When RbKCa2P2 (space group P4mm) is calculated with LDA, the calculated E_gap is 1.35 eV.

We ran GGA-PBEsol on Cu3N (space group Pm-3m) (remark: doubtful: the gap is so narrow that the bands may be crossed or inverted) and found that its calculated E_gap is 0.02 eV. Measurements on it find a band gap of 1.75 eV.

We ran GGA-PBEsol on stannite-type silver zinc tin sulfide (remark: doubtful: the gap is so narrow that the bands may be crossed or inverted) and found that its calculated E_gap is 0.12 eV.

When CuInSiS4 (space group I-4) is calculated with HSE, the calculated E_gap is 2.76 eV.

We ran HSE on TiRuAl2 (space group I-4m2) and found that its calculated E_gap is 0.88 eV.

When WIr2Ga (space group P4/mmm) is calculated with GGA-PBEsol, the calculated E_gap is 0.00 eV.

We ran DD-RSH-CAM on BaCdOPo (space group P6_3mc) (biaxial ε_∥ = +0.75%, (10-10) plane) (remark: doubtful: the k-mesh, or the interpolation on it, may be too coarse) and found that its calculated E_gap is 1.50 eV.

We ran PBEsol+D3 on BaCaAgBi (space group F-43m) and found that its calculated E_gap is 0.00 eV.

When In5PAs4 (space group I-4m2) (biaxial ε_∥ = -1.2%, (001) plane) is calculated with HSE (remark: doubtful: the k-mesh, or the interpolation on it, may be too coarse), the calculated E_gap is 0.61 eV.

We ran LDA on VH4O2Cl2 (space group C2/m) (remark: not the ground state) and found that its calculated E_gap is 0.68 eV.

When L12 Pd3Sn (space group Pm-3m) (+1.5% biaxial (111) strain at constant perpendicular cell length) is calculated with LDA, the calculated E_gap is 0.00 eV.

We ran r²SCAN+rVV10 on CoPt2NiSi2 (space group R3m) (+1.5% biaxial strain in the (0001) plane) and found that its calculated E_gap is 0.00 eV.

We ran HSE on baddeleyite-type NbNO and found that its calculated E_gap is 2.78 eV. Experiment gives NbNO (P21/c) a band gap of 2.1 eV (film).

We ran BLYP on Cs2PbZn2O4 (space group C2/m) and found that its calculated E_gap is 1.81 eV.

We ran DD-RSH-CAM on BaMgPH (space group P6_3mc) (biaxial ε_∥ = -1%, (0001) plane) and found that its calculated E_gap is 2.17 eV.

When In3As2N (space group I-4m2) is calculated with PBEsol0 (remark: doubtful: the run may have ended in a false, metastable or unconverged electronic or spin state), the calculated E_gap is 0.50 eV.

When Cu2InGaSe4 (space group I-4) (+2% [110] uniaxial strain, lateral dimensions fixed) is calculated with HSE, the calculated E_gap is 1.01 eV.

We ran HSE on Y3C2 (space group C2/m) and found that its calculated E_gap is 0.00 eV.

We ran r²SCAN+D3(BJ)-ATM on Cd3S2Se (space group P63mc) and found that its calculated E_gap is 1.29 eV.

We ran HSE on W3Ge4Si2 (space group C222) (remark: doubtful) and found that its calculated E_gap is 0.34 eV.

When Zr3GeO8 (space group P-43m) (using the Zr3SnO8 cell parameters) is calculated with MVS, the calculated E_gap is 4.43 eV.

We ran HISS on B4N2PAs (space group P3m1) (at 12 GPa) (remark: doubtful) and found that its calculated E_gap is 0.27 eV.

We ran HSE on Mg2Hg5S7 (space group R3m) (+3% shear, axes [0001] and [1-100]) and found that its calculated E_gap is 0.99 eV.

We ran HISS on CoPdNi4 (space group Cmmm) (remark: doubtful: the cell isn't fully relaxed) and found that its calculated E_gap is 0.00 eV.